Rb2PbCl6 (Fm-3m): theory against experiment

Formation energy: expt.: -1293 kJ/mol, or -1.489 eV/atom (formation enthalpy, single crystal, 298 K) | calculated: r2SCAN+U -1.549 eV/atom; PET-OMAD-S (machine-learned potential) -1.342 eV/atom; PBEsol+D3(BJ) -1.497 eV/atom; PET-MAD-S 1.6 (machine-learned potential) -1.585 eV/atom; DFT (r2SCAN) -1.565 eV/atom; DFT-PBEsol -1.355 eV/atom; BLYP -1.479 eV/atom; MACE-MPA-0 (machine-learned potential) -1.445 eV/atom; DFT (LDA) -1.644 eV/atom; SevenNet-0 (machine-learned potential) -1.395 eV/atom; HSEsol -1.421 eV/atom; r2SCAN+SOC -1.544 eV/atom; MS-B86bl -1.273 eV/atom; SCAN -1.54 eV/atom
Lattice constant a: expt.: 10.215 Å (K2PtCl6 type) | calculated: DFT (r2SCAN) 10.27 Å; DFT-PBEsol 10.19 Å
Volume: expt.: 29.63 Å³/atom (diffraction); 29.43 Å³/atom (diffraction); 29.46 Å³/atom (diffraction) | calculated: DFT (LDA) 26.76 Å³/atom; SCAN 29.51 Å³/atom; SevenNet-0 (machine-learned potential) 32.7 Å³/atom; DFT (r2SCAN) 30.11 Å³/atom; PBEsol+SOC 29.51 Å³/atom; DFT-PBEsol 29.43 Å³/atom; BLYP 34.74 Å³/atom; r2SCAN+rVV10 28.88 Å³/atom; PBEsol+D3(BJ) 27.23 Å³/atom; MS-B86bl 35.85 Å³/atom; r2SCAN+U 30.29 Å³/atom; r2SCAN+SOC 30.26 Å³/atom; PET-OMAD-S (machine-learned potential) 29.53 Å³/atom; PET-MAD-S 1.6 (machine-learned potential) 30.24 Å³/atom